formula & space group & case & functional & remark & result & measured \\
\hline
Cd3 Hg3 Mg2 S8 & P222, no. 16 & - & PBE & - & theoretical smallest direct gap 0.883 eV & - \\
Cd1 Hg1 S1 Te1 & P-4m2, no. 115 & - & MACE-MPA-0 (machine-learned potential) & - & volume per atom 31.6 Å³ per atom & - \\
B6 N5 P1 & Cm, no. 8 & +2% biaxial strain in the (010) plane, other dimensions held & LDA & - & theoretical smallest direct gap 1.914 eV & - \\
Cr1 N3 Nb1 W1 & P3m1, no. 156 & - & MACE-MPA-0 (machine-learned potential) & not the ground state & volume per atom 9.9 Å³ per atom & - \\
Co1 Pd1 Ru2 Si8 & P2/m, no. 10 & - & LDA & - & volume per atom 14.3 Å³ per atom & - \\
vacancy-ordered double perovskite rubidium hexabromostannate & - & -2.25% biaxial strain in the (001) plane, other dimensions held & PBEsol & - & strain energy per atom 3.645 meV/atom; mean in-plane stress σ∥ (positive = tensile) -0.784 GPa & - \\
SnBi & Fm-3m & - & PET-OMat-S (machine-learned potential) & without LO-TO splitting & highest phonon wavenumber at q = 0 (without LO–TO splitting) 67 cm⁻¹ & - \\
Ta6O & C2/m & -2% biaxial strain in the (001) plane & PBEsol & - & volume per atom 15.7 Å³ per atom & - \\
B2 YZn & Pm-3m, no. 221 & +1% biaxial strain in the (111) plane & PBEsol & - & volume per atom 22.1 Å³ per atom & unstrained YZn (Pm-3m): volume = 22.56 Å³/atom (diffraction) \\
Li2 Mg1 & Fd-3m, no. 227 & - & PBEsol & doubtful & lowest Γ-point phonon frequency excluding acoustic modes (imaginary reported as negative) 67.87 cm⁻¹ & - \\
O8 Si1 Sn3 & Cmmm, no. 65 & +3% uniaxial strain along [001], other dimensions held & PBE & - & effective mass of electrons 0.16 mₑ & - \\
Hf1 S6 Zr2 & P-3m1, no. 164 & +1.5% shear strain between [1-100] and [11-20] & HSE06@PBE & - & theoretical smallest direct gap 2.615 eV & - \\
Pd1 Si2 Ti1 & P21/m, no. 11 & at 3 GPa & PET-OMAD-S (machine-learned potential) & - & volume per atom 14.3 Å³ per atom & - \\
In1 S1 Se1 Tl1 & R3m, no. 160 & - & PBEsol & - & lowest Γ-point phonon frequency excluding acoustic modes (imaginary reported as negative) 45.16 cm⁻¹ & - \\
GeSi2N4 & Imma & - & MACE-MPA-0+D3(BJ) (machine-learned potential) & - & volume per atom 8.8 Å³ per atom & - \\
Al2 B1 In3 N6 & Cm, no. 8 & - & AM05 & - & effective mass of electrons 0.19 mₑ & - \\
manganese thiogallate & - & atomically thin sheet, +1.5% biaxial strain in its plane & PBE+rVV10L & - & magnetic moment 0.64 μB/atom & - \\
Ge1 S3 Se1 Sn1 & P1, no. 1 & - & PBEsol & - & enthalpy of formation -0.31 eV atom⁻¹ & - \\
Cu1 La1 Te2 & R-3m, no. 166 & - & r²SCAN & - & volume per atom 29.2 Å³ per atom & - \\
Al3 Ga1 O6 & R3, no. 146 & +3.6% shear strain between [11-20] and [0001] & PBE & - & effective mass of electrons 0.38 mₑ & - \\
Ge1 H2 O4 Pb1 & I-42d, no. 122 & at 6 GPa & r²SCAN & - & effective mass of electrons 2.02 mₑ & - \\
Cu1 H2 Li1 & P4/mmm, no. 123 & - & MACE-MPA-0 (machine-learned potential) & - & volume per atom 8.3 Å³ per atom & - \\
Bi1 I2 S2 Sb1 & Pmn21, no. 31 & - & HSE06+D3(BJ) & - & theoretical smallest direct gap 2.352 eV & - \\
Pd1 Pt1 Se4 & P21/c, no. 14 & +1% uniaxial strain along [001] & rev-vdW-DF2 & - & a 7.753 Å; b 5.782 Å; unit cell dimension c 5.977 Å; mass density 7.655 g/cm^3; mean nearest-neighbour (NN) spacing 2.455 Å; shortest bond length from Pt to its first coordination sphere 2.468 Å & - \\
Ge1 Pd1 Ru1 & P4/nmm, no. 129 & +3% biaxial strain in the (001) plane & PET-OMat-S (machine-learned potential) & - & strain energy per atom 9.825 meV/atom; mean in-plane stress σ∥ (positive = tensile) 2.814 GPa & - \\
Hf2 O10 Zr3 & R-3m, no. 166 & - & TPSS & - & directional harmonic mean hole mass ⟨1/mh*⟩⁻¹ 0.704 mₑ & - \\
Ca1 Ge1 H4 & P-6m2, no. 187 & - & PBEsol & doubtful: it includes the strain energy of another functional's geometry & enthalpy of formation -0.06 eV atom⁻¹ & - \\
cubic perovskite lead hafnate & - & - & RPBE & - & effective mass of electrons 0.28 mₑ & - \\
Co3 Ge1 Si2 Sn1 W3 & Pm, no. 6 & - & PBEsol & - & volume per atom 14.3 Å³ per atom & - \\
bcc niobium & - & - & PBEsol+SOC & - & theoretical band-gap energy 0.00 eV & band gap = 0 eV (a metal, no gap) \\
Ca3 Fe1 N3 & P63/m, no. 176 & - & LDA & - & maximum spin magnetic moment on a single atom 1.630 Bohr magnetons & - \\
LaGa2 & P6/mmm & - & PBEsol & - & volume per atom 23.1 Å³ per atom & volume = 23.79 Å³/atom (diffraction) \\